revPBE gives RhPt [P4/mmm] an average DOS within approximately ±0.2 eV of the Fermi level of 1.745 states/eV per atom.
PBE+D3(BJ) predicts that an atomically thin sheet of monoclinic titanium tin sulfide (TiSn2S6) [No. 12] (1L) has an E_form of -0.70 eV per atom.
r2SCAN predicts that a neutral Al vacancy (next to 3 As and 1 Sb) in Al2AsSb [R3m] (28-atom cell) has a theoretical widest gap in the density of states around EF of 1.240 eV and a theoretical E_LUMO − E_HOMO of 0.000 eV.
PET-OMAD-S+D3(BJ) (machine-learned potential) gives a neutral sulfur antisite on the tellurium site (site 2 of 3) in monoclinic ordered Sb2S1.5Te1.5 [No. 8] (30-atom cell, chemical potentials of the pure elements) an energy of formation of -0.30 eV.
r2SCAN gives a neutral C vacancy in BaC2N2S2 [C2/c] (28-atom cell) an average outward displacement of the defect's nearest neighbors of -0.189 angstrom and a maximum displacement of a host atom from its unrelaxed position of 1.061 angstrom.
PBE predicts that the (010) surface of orthorhombic titanium niobium nitride (Ti2NbN3) [No. 71] (8.6 Å thin film) has a γ_surf of 1.28 J m-2.
r2SCAN+rVV10 predicts that an atomically thin sheet of rhombohedral C [No. 166] (thickness of 2 layers) (remark: doubtful) has an electron work function of 4.31 eV. Measurements on C (graphene, P63/mmc) find a work function of 4.6 eV (monolayer).
PET-OMat-S+D3(BJ) (machine-learned potential) predicts that the (110) surface of zincblende CuCl (9.4 Å thin film) has a γ_surf of 0.22 J m-2.
LDA gives Sn2Ge3Si3 [Cm] a B0 of 68 GPa.
PBE predicts that hexagonal hafnium niobium nitride (HfNbN2) [No. 187] (remark: without LO-TO splitting) has an ω_max(Γ) of 624 cm⁻¹.
PBE gives the (100) surface of ZrO2 [P42/nmc] (7.2 Å film) an EA of 2.67 eV. In the lab, ZrO2 (phase not stated) shows an electron affinity of 2.5 eV.
PBEsol gives the (010) surface of TiPtCuAl3 [Amm2] (7.4 Å film) an electron work function of 4.19 eV.
LDA predicts that an atomically thin sheet of ordered Bi2Te1.5S1.5 (remark: doubtful: it includes the strain energy of another functional's geometry) has an enthalpy of mixing from the two-dimensional end members Bi2Te3 and Bi2S3 of the same structure type of 41.55 meV atom⁻¹.
PBE+D3(BJ)+U gives cubic ordered LiZn0.25Cd0.75As [No. 215] a B0 of 56 GPa.
PET-MAD-S 1.6+D3(BJ) (machine-learned potential) gives the neutral selenium self-interstitial in trigonal ordered ZnS0.25Se0.5Te0.25 [No. 156] (32-atom cell, chemical potentials of the pure elements) an energy of formation of 2.16 eV.
MACE-MPA-0 (machine-learned potential) gives an atomically thin sheet of In6Te3Se2S an E_form of -0.44 eV per atom.
PBEsol predicts that the (001) surface of C49 TiSi2 [Cmcm] (3.6 Å film) has an electron work function of 4.20 eV. Experiment gives TiSi2 (Fddd) a work function of 3.95 eV.
HSE06@PBE predicts that an atomically thin sheet of W2MoTeS3Se2 (remark: doubtful) has an ionization energy of 5.16 eV.
HSE06@PBE predicts that the (11-20) surface of MgCd2PAs [P3m1] (4.2 Å film) has an ionization energy of 5.25 eV.
PBE predicts that trigonal In3AlGa2P3As3 [No. 157] has a vL (polycrystal) of 4.680 km/s, a vt (polycrystal) of 2.655 km/s and a Debye temperature from elastic constants of 300.6 K.
MEAM (force field) predicts that the (001) surface of monoclinic CoFe intermetallic [No. 13] (3.4 Å thin film) (remark: doubtful) has a γ_surf of 2.33 J m-2.
PBE gives the (11-20) surface of rhombohedral potassium mercury phosphide (K4HgP2) [No. 166] (5.6 Å thin film) (remark: doubtful: it includes the strain energy of another functional's geometry) a γ_surf of 0.25 J m-2.
PBEsol predicts that a neutral arsenic antisite on the bromine site (site 1 of 2) in rhombohedral CrAsBr [No. 160] (24-site supercell) has an average outward displacement of the defect's nearest neighbors of -0.225 angstrom and a maximum displacement of a host atom from its unrelaxed position of 0.228 angstrom.
MEAM (force field) gives the (001) surface of Rh [Fm-3m] (9.5 Å film) a γ_surf of 2.91 J m-2.